Calculated properties

Formula  Space group  System  experiment  Method  Remark  Result
hexagonal barium niobium oxide Ba₄Nb₃O₁₂  P6₃mc, #186  -  -  r2SCAN  with most of the surface rearranged  elongation of the equilibrium crystal shape 1; particle flatness (Wulff model) 1.04; fraction of the Wulff shape covered by the predominant {hkl} family 64 %; Wulff-averaged surface energy 0.52 J/m2; formation energy of a 5-nanometer particle -2.971 eV per atom
triclinic silver tungsten oxide AgWO₄  P1̄, #2  -  -  r2SCAN+U  -  largest site-resolved magnetic moment 0.40 μB; saturation magnetization 0.00 T; magnetic energy difference ΔE = E_other − EFM (lowest-energy other order) -60 meV per magnetic atom
monoclinic Mg₂SnSiP₄  Pc, #7  -  -  r2SCAN+rVV10  -  formation enthalpy -0.46 eV per atom
orthorhombic ordered BeTe₀.₂₅Se₀.₇₅  Pmn2₁, #31  -  -  r2SCAN  -  magnetization M 0.00 Bohr magnetons per atom
rhombohedral potassium lead vanadium oxide KPb₂V₃O₁₂  R3̄c, #167  -  -  r2SCAN+U  -  mass density 4.24 g/cm³; energy relative to competing phases 39 meV/atom
Cs2CuSbSe4  Fddd  -  -  r2SCAN+rVV10  -  mass density 4.79 g/cm³; energy relative to competing phases 56 meV/atom; E_coh 3.17 eV per atom
tetragonal copper cadmium indium selenide CuCd₂InSe₄  I4̄2m, #121  -  CuCd2InSe4 (alloy, F-43m): band gap 1.05 eV  DD-r2SCANH with spin-orbit coupling  -  calculated electronic band gap 0.94 eV
monoclinic cesium indium aluminum telluride Cs₄In₃AlTe₈  Cc, #9  -  -  r2SCAN+rVV10  -  magnetization M 0.00 Bohr magnetons per atom
trigonal Ti₂ReNi₂Ga intermetallic  P3̄m1, #164  -  -  r2SCAN  -  G-modulus 58 GPa; elastic modulus 159 GPa
orthorhombic tungsten rhenium cobalt boride WReCo₂B₂  Pmn2₁, #31  -  -  r2SCAN  -  mass density 14.21 g/cm³; energy relative to competing phases 0 meV/atom; E_coh 6.53 eV per atom; total DOS at the Fermi energy 0.46 per eV per atom
monoclinic Li₃MnScTiO₆  C2, #5  -  -  r2SCAN+U  -  formation enthalpy -2.83 eV per atom
trigonal lithium lanthanum antimonide Li₃LaSb₂  P3̄m1, #164  -  -  r2SCAN  -  formation enthalpy -1.03 eV per atom
Ge2TeSe  R3m  (10-14) surface  -  r2SCAN  -  surface energy γ 0.23 J/m2
orthorhombic ordered Ga₁.₅Al₀.₅O₃  Pna2₁, #33  -  -  r2SCAN  -  formation enthalpy -2.38 eV per atom
GaAlAs2O8  P-1  (010) surface  -  r2SCAN  -  semilocal ionization energy 9.19 eV; χ (semilocal DFT) 6.24 eV
tetragonal MnCoPtSn intermetallic  P4/nmm, #129  -  -  r2SCAN  -  magnetization M 1.36 Bohr magnetons per atom